Compound & Symmetry & Case & experiment & Functional & Remark & Result \\
\hline
C11b Ti2Pd (110) surface & - & 4.4-Å-thick slab & - & PBE & - & theoretical electronic band gap 0.00 eV \\
orthorhombic W2S3Te & Pmc21 & - & - & vdW-DF-C09 & doubtful & electron effective mass m* 0.52 m0 \\
BaCaRuO4 & I4mm & - & - & PBE & - & N(E) within ~0.4 eV of E_F 0.486 states/eV per atom; spin polarization P close to the Fermi level 0.19 %; maximum local spin moment 0.462 μB \\
Al3GaO6 & R-3 & neutral O vacancy, 40-atom cell & Al3GaO6 (alloy, R-3c): band gap = 7.88 eV (film, XPS energy-loss onset) & HSE06@PBE & - & theoretical largest E_g near the Fermi energy 4.854 eV; theoretical highest occupied to lowest unoccupied eigenvalue gap 4.854 eV \\
marcasite-type FeP2 & Pnnm & neutral P vacancy, 24-atom cell & - & mBJ & - & theoretical highest occupied to lowest unoccupied eigenvalue gap 0.000 eV \\
GeSiO4 & P21/c & (001) surface, 7.0 Å film & - & HSE06@PBE & - & ionization potential 8.52 eV \\
trigonal molybdenum tungsten selenide MoWSe4 & P-3m1 & substitutional Sb impurity at the Mo site, 16.7% Sb substitution & - & optB86b-vdW & doubtful & cell spin magnetic moment 0.359 μB; maximum local spin moment 0.131 μB \\
Sn2PbGeSe4 & - & sheet & - & HSEsol & doubtful: it includes the strain energy of another functional's geometry & E_mix (reference: SnGeSe2 and SnPbSe2 sheets of the same type) -0.732 meV/atom \\
monoclinic Ge2Sb2Te5 (010) surface & Cm & 6.1-Å-thick slab & - & LDA & doubtful: it includes the strain energy of another functional's geometry & surface energy per unit area 0.21 J m⁻² \\
orthorhombic cobalt palladium nickel silicide CoPdNiSi6 & Imm2 & - & - & r²SCAN & - & cell volume per atom 13.6 Å^3/atom \\
tetragonal Mg2SnSiN4 & I-4 & - & - & PBEsol & without LO-TO splitting & highest optical phonon frequency at Γ 768 1/cm \\
InGaAlAs3 & P3m1 & (11-20) surface, 4.1 Å film & - & PBE+D3(BJ) & - & CBM depth below vacuum 3.48 eV \\